Calculated properties

## Ta2Zr4CN5 [P3m1]
PET-OMat-S (machine-learned potential) results
remark: without LO-TO splitting
top optical phonon: 561 cm⁻¹

## SnSi$_{4}$C$_{5}$ [#119], at 15 GPa
PBEsol results
remark: without LO-TO splitting
top optical phonon: 940 cm⁻¹

## MgZnO$_{2}$ [#160], +2.4% uniaxial strain along [11-20], other dimensions held
PBE results
remark: without LO-TO splitting
top optical phonon: 514 cm⁻¹

## WRuAl3 [I4mm]
PET-OMat-S (machine-learned potential) results
remark: without LO-TO splitting
top optical phonon: 399 cm⁻¹

## La$_{2}$O$_{2}$Se [#164], -3% biaxial strain in the (0001) plane
PBE results
remark: without LO-TO splitting
top optical phonon: 375 cm⁻¹

## In2TeSe, sheet, +1% biaxial strain in its plane
PBE results
remark: without LO-TO splitting
top optical phonon: 198 cm⁻¹

## fluorite TiO2 [Fm-3m]
PET-OMat-S (machine-learned potential) results
remark: without LO-TO splitting
top optical phonon: 549 cm⁻¹
measured: TiO2 (rutile, P42/mnm): highest zone-centre phonon = 826 cm⁻¹ (B2g, highest Raman-active mode)

## CdZnSSe [#156], +2% biaxial strain in the (0001) plane
PBE results
remark: without LO-TO splitting
top optical phonon: 274 cm⁻¹

## SiSn [#225]
GFN1-xTB (tight binding) results
remark: without LO-TO splitting
top optical phonon: 309 cm⁻¹

## WRuSi [F-43m]
PBEsol results
remark: without LO-TO splitting
top optical phonon: 319 cm⁻¹

## Ga$_{5}$P$_{2}$As$_{2}$Sb [#44]
SevenNet-l3i5+D3(BJ) (machine-learned potential) results
remark: without LO-TO splitting
top optical phonon: 337 cm⁻¹

## Al$_{2}$SeS [#187], -1.5% biaxial strain in the (0001) plane
PET-OMAD-S+D3(BJ) (machine-learned potential) results
remark: without LO-TO splitting
top optical phonon: 493 cm⁻¹

## TiAs [#225], on the lattice of ZrAs
PET-MAD-S 1.6 (machine-learned potential) results
remark: without LO-TO splitting
top optical phonon: 188 cm⁻¹

## Li$_{2}$TaNbO$_{6}$ [#83]
PBE results
remark: without LO-TO splitting
top optical phonon: 855 cm⁻¹

## KBaTi$_{2}$O$_{6}$ [#123]
SevenNet-0 (machine-learned potential) results
remark: without LO-TO splitting
top optical phonon: 548 cm⁻¹

## SiO2 [Fddd], +1% biaxial strain in the (001) plane
PBEsol results
remark: without LO-TO splitting
top optical phonon: 1225 cm⁻¹
measured: unstrained SiO2 (P42/mnm): highest zone-centre phonon = 966.2 cm⁻¹ (Raman)